First-principles data

When 2H-MoSe2 (P63/mmc) is calculated with r2SCAN+rVV10, the V/N is 20.7 A^3/atom. We ran r2SCAN on monoclinic Zr3Sr2O8 (C2/m, no. 12) and found that its V/N is 15.4 A^3/atom. When triclinic AuGe7V16O48 (P-1, no. 2) is calculated with r2SCAN+U, the V/N is 10.2 A^3/atom. We ran r2SCAN+rVV10 on hexagonal Mo3KSe3 (P63/m, no. 176) and found that its V/N is 22.6 A^3/atom. When rhombohedral Ba3TeO6 (R-3, no. 148) is calculated with r2SCAN+rVV10, the V/N is 18.5 A^3/atom. When Ti3Ni2Pt6Cu (P4/mmm) is calculated with r2SCAN, the V/N is 14.0 A^3/atom. When orthorhombic NbCsTeO6 (Imma, no. 74) is calculated with HSE06, the V/N is 15.2 A^3/atom. When Ti4GeC2O (R-3m) is calculated with r2SCAN, the V/N is 11.7 A^3/atom. When orthorhombic Al3Ga2CoZr (Cmmm, no. 65) is calculated with r2SCAN, the V/N is 15.8 A^3/atom. We ran HSE06 on monoclinic GaSiAsTe2 (Cc, no. 9) and found that its V/N is 28.3 A^3/atom. When Hf15N16 (R-3m) is calculated with r2SCAN+rVV10, the V/N is 11.9 A^3/atom. When orthorhombic Ga7Li3N8 (Pmc21, no. 26) is calculated with r2SCAN, the V/N is 10.9 A^3/atom. When orthorhombic BeCdTe2 (Pca21, no. 29) is calculated with r2SCAN+rVV10, the V/N is 27.8 A^3/atom. We ran r2SCAN+rVV10 on trigonal Zr4Sc8Cs3O8N8 (P3, no. 143) and found that its V/N is 14.1 A^3/atom. We ran r2SCAN+rVV10 on hexagonal Sn6Mg2Li2Na2B9N9Se16 (P-6m2, no. 187) and found that its V/N is 18.9 A^3/atom. When orthorhombic Zr8C5O4 (Immm, no. 71) is calculated with r2SCAN, the V/N is 13.2 A^3/atom. We ran r2SCANh on monoclinic Cu2SrSiSe4 (C2, no. 5) and found that its V/N is 23.6 A^3/atom. When CsHf2Sb2N (P4/mmm) is calculated with r2SCAN, the V/N is 28.2 A^3/atom. We ran B3LYP on rhombohedral Sn16ThCa15O48 (R3, no. 146) and found that its V/N is 13.9 A^3/atom. When B6Sb (P-3m1) is calculated with r2SCAN, the V/N is 12.7 A^3/atom. We ran r2SCAN on orthorhombic Rh3Sc4 (Cmmm, no. 65) (nonmagnetic calculation) and found that its V/N is 18.6 A^3/atom. We ran BEEF-vdW on orthorhombic BiKO3 (Pnma, no. 62) and found that its V/N is 17.5 A^3/atom. When cubic YLiF4 (Ia-3d, no. 230) is calculated with r2SCAN, the V/N is 12.6 A^3/atom. Measurements on YLiF4 (I41/a) find a volume of 11.93 Å³/atom (diffraction). We ran r2SCAN on cubic AuPt4U (F-43m, no. 216) and found that its V/N is 17.9 A^3/atom.